BaDyCuTe3 (Cmcm) was studied in HSE06, where its D$_{calc}$ equals 6.58 g/cm^3 and its formation energy with respect to competing phases equals -40 meV atom⁻¹.
Within HSE06, Rb2MnSn3O8 (R3m) is found to have a net magnetization of 0.00 Bohr magnetons per atom.
La2Rh2Sn (C2/c) was studied in r2SCAN, where its net magnetization equals 0.00 Bohr magnetons per atom.
Within HSE06, with r²SCAN's spin-orbit correction, orthorhombic YInTe$_3$ (Cmc2$_1$) is found to have a computed cell absorber E$_g$ of 1.17 eV.
spinel CdAl$_2$O$_4$ was studied in AFQMC on cohesion (with the RPA's size correction), where its AFQMC atomization energy per atom equals 5.518 eV per atom and its proportion of the cohesion energy arising from correlation effects equals 34 %.
Within r²SCAN+rVV10, rhombohedral CaSnSe$_2$ (10$\bar{1}$1) (R$\bar{3}$m) is found to have a surface energy per unit area of 0.50 J/m².
Within r2SCAN, ScCu2Al (Fm-3m) is found to have a shear elastic modulus of 57 GPa and an elastic modulus of 147 GPa.
alpha-CsSO$_2$F (Pnma) was studied in r2SCAN, where its net magnetization equals 0.00 Bohr magnetons per atom.
Within r²SCAN+U, monoclinic MnSe$_2$O$_5$ (C2/c) is found to have a shear elastic modulus of 24 GPa and an elastic modulus of 60 GPa.
Ca2NiTeO6 (P21/c) was studied in r²SCAN+U, where its shear elastic modulus equals 74 GPa and its elastic modulus equals 190 GPa.
orthorhombic LaMn$_4$Si$_2$ (Cmmm) was studied in r2SCAN, where its largest local moment equals 3.75 Bohr magnetons, its magnetization equals 0.00 T and its absolute DOS spin polarization at E$_F$ equals 0.00 %.
monoclinic Na$_2$Cu(SO$_4$)$_2$·6H$_2$O (P2$_1$/c) was studied in r²SCAN+U+rVV10 (remark: the magnetic order is undecided), where its net magnetization equals 0.03 Bohr magnetons per atom.
hexagonal SrAuP (P6$_3$/mmc) was studied in r²SCAN+rVV10, where its shear elastic modulus equals 44 GPa and its elastic modulus equals 110 GPa.
Within r2SCAN, wurtz-stannite Cu$_2$HgSiS$_4$ is found to have a shear elastic modulus of 30 GPa and an elastic modulus of 80.8 GPa.
Within r2SCAN, the (001) surface of Ti2Cr3Pt3 (Pmmm) is found to have a surface energy per unit area of 2.22 J/m².
Within r²SCAN+rVV10, orthorhombic RbPb$_2$F$_5$ (Immm) is found to have an enthalpy of formation of -2.64 eV per atom.
Within AFQMC on the volume (with the RPA's size correction), rhombohedral AgAsO$_3$ (R$\bar{3}$) is found to have a B$_0$ (AFQMC) of 123.2 GPa, a V$_{AFQMC}$ of 11.85 Å3/atom and a relative change in cell volume on going from DFT to auxiliary-field QMC of -0.6 %. When AgAsO3 (Pca21) is measured, the volume is 13.57 Å³/atom (diffraction).
Within HSE06, orthorhombic SrEr$_2$S$_4$ (Pnma) is found to have a D$_{calc}$ of 5.44 g/cm^3 and a formation energy with respect to competing phases of -37 meV atom⁻¹. As measured, it has a density of 5.47 g/cm³ (CaFe2O4 type, X-ray density).
t-LaVO$_4$ was studied in r2SCAN, where its enthalpy of formation equals -3.29 eV per atom.
Within r²SCAN+U+rVV10, trigonal CuMn$_2$O$_6$ (P$\bar{3}$1m) is found to have a net magnetization of 0.33 Bohr magnetons per atom.
Within r2SCAN, trigonal Fe$_2$Ni (0001) (P$\bar{3}$m1) is found to have a surface energy per unit area of 2.25 J/m².
tetragonal CaCuSF (P4/nmm) was studied in r²SCAN+rVV10, where its enthalpy of formation equals -2.32 eV per atom.
cubic K$_3$AlF$_6$ was studied in GW (G0W0@r²SCAN), where its computed band gap equals 11.44 eV.
orthorhombic GaAl$_4$Sb$_5$ (Imm2) was studied in HSE06, where its computed band gap equals 1.57 eV. In the lab, Al0.8Ga0.2Sb (alloy, F-43m) shows a band gap of 1.49 eV (300 K, cast ingot, p-type 8.6e17 to 2.8e18 cm-3, optical).
rhombohedral Mg$_3$Ga$_2$Se$_6$ (R3) was studied in r²SCANh, where its computed band gap equals 2.43 eV.
Within r²SCAN+rVV10, hexagonal CsMgI$_3$ (P6$_3$/mmc) is found to have a D$_{calc}$ of 4.46 g/cm^3, a formation energy with respect to competing phases of -17 meV atom⁻¹ and a cohesive energy E$_c$ of 2.87 eV per atom.
orthorhombic POClF$_2$ (Pnma) was studied in G0W0@r²SCAN, where its minimum vertical band gap from one-shot GW with spin-orbit coupling equals 10.18 eV and its computed energy of the minimum direct gap above E$_g$ in G₀W₀ with SO coupling equals 0.00 eV.
Ruddlesden–Popper Ba$_3$Sn$_2$O$_7$ was studied in r2SCAN, where its shear elastic modulus equals 69 GPa and its elastic modulus equals 174 GPa.
orthorhombic Ba$_2$ZnAs$_2$ (Ibam) was studied in HSE06, where its computed band gap equals 1.17 eV.
The (21-31) surface of HfMoP (P-62m) was studied in r2SCAN, where its surface energy per unit area equals 2.53 J/m².
orthorhombic CsNdCdTe$_3$ (041) (Cmcm) was studied in r²SCAN+rVV10, where its surface energy per unit area equals 0.38 J/m².
rhombohedral Mn$_6$Co$_6$Ga$_3$Ge (01$\bar{1}$5) (R$\bar{3}$m) was studied in r2SCAN, where its surface energy per unit area equals 2.02 J/m².